DFT results

We ran HSE06+D3(BJ) on octafluoronaphthalene (C10F8) (at 1 GPa) and found that its mean atomic volume is 11.7 A^3/atom. As measured, C10F8 (P21/c) at ambient pressure has a volume of 11.76 Å³/atom (100 K, diffraction). We ran PBEsol on BiSbTe in Pnma and found that its formation enthalpy is -0.06 eV atom⁻¹. We ran r2SCAN on NbWRu2Ni4Si10 in C2 (at 4.5 GPa) and found that its first-shell W bond distance (max.) is 2.902 Å and its relative volume variation is -2.326 %. When Pt2Se3 in R-3m is calculated with r²SCAN+rVV10, the DOS near EF (about ±0.2 eV) is 0.485 states/eV per atom. When strontium orthovanadate (Sr3V2O8) in C2 (-0.8% biaxial strain in the (001) plane) is calculated with HSE06, the computed direct band gap is 5.440 eV. When unstrained Sr3V2O8 (R-3m) is measured, the optical gap is 3.75 eV (powder, diffuse reflectance edge). When RbMnSb in P4/nmm is calculated with HSE06, the computed VBM–CBM gap is 1.61 eV. We ran r²SCAN+rVV10 on Nb3WSeTe7 in R3m and found that its length of lattice vector a is 3.620 Å, its unit-cell parameter c is 82.87 Å, its density is 7.601 g/cm^3 and its avg. NN distance rNN is 2.753 Å. We ran PET-MAD-S 1.6 (machine-learned potential) on K4Au4SnPb in C2 and found that its formation enthalpy is -0.34 eV atom⁻¹. We ran MS-B86bl on TaVSi in P4/nmm and found that its DOS near EF (about ±0.2 eV) is 0.514 states/eV per atom. When CoNi4Cu3 in P2/m (+2% biaxial strain in the (001) plane) is calculated with PBEsol+DMFT, the maximum long-time d-shell magnetic moment in the paramagnetic phase is 1.235 μ_B, the largest instantaneous d-shell magnetic moment is 1.706 μ_B and the quasi-particle mass in units of the bare band mass is 2.628. When RbMg3CdP3 in Pmm2 is calculated with WC, the average electron effective mass is 0.37 mₑ. We ran r²SCAN+D3(BJ) on Po2As2Se in R-3m and found that its formation enthalpy is 0.01 eV atom⁻¹. When SrLaCu2Sn12 in I4/mmm is calculated with PBEsol, the DOS near EF (about ±0.4 eV) is 0.500 states/eV per atom. We ran HSE06 on ZrCrIr6 in P4/mmm (remark: doubtful) and found that its formation enthalpy is -0.49 eV atom⁻¹. We ran HSE06 on Zn3STe2 in C222 (-1.5% biaxial strain in the (001) plane) and found that its computed direct band gap is 1.235 eV, its energy difference ΔE with respect to the unstrained lattice is 3.674 meV atom⁻¹ and its average in-plane normal stress (+ tensile, − compressive) is -1.528 GPa. When Ba2CdO3 in I4/mmm is calculated with HSE12, the computed VBM–CBM gap is 3.23 eV. We ran r2SCAN on Hf2Co2Au in P4/mbm and found that its incompressibility is 175 GPa. When La4ZnAg2Ga in R-3m is calculated with PBEsol, the DOS near EF (about ±0.2 eV) is 1.139 states/eV per atom. We ran MACE-MPA-0+D3(BJ) (machine-learned potential) on Al6Se5S in P3m1 and found that its mean atomic volume is 24.3 A^3/atom. When Na2BeSnP2 in P3m1 (on the lattice of Na2BeGeP2) is calculated with HSE06, the computed VBM–CBM gap is 1.10 eV. When La2YIn3S6 in C2/m is calculated with SevenNet-0 (machine-learned potential), the incompressibility is 43 GPa. When ScInS2 in P6_3/mmc is calculated with r2SCAN, the mean atomic volume is 22.5 A^3/atom. When Ni3Pt in P6_3/mmc is calculated with LDA (remark: doubtful), the MAE (positive for easy axis) is -0.077 meV atom⁻¹ and the K_MCA (> 0 for an easy axis) is -1.087 MJ/m³. When TiAg5 in Cmmm is calculated with HSE06, the DOS near EF (about ±0.2 eV) is 0.306 states/eV per atom, the degree of spin polarisation around EF is -8.99 % and the maximum atom-resolved spin moment is 1.505 μ_B.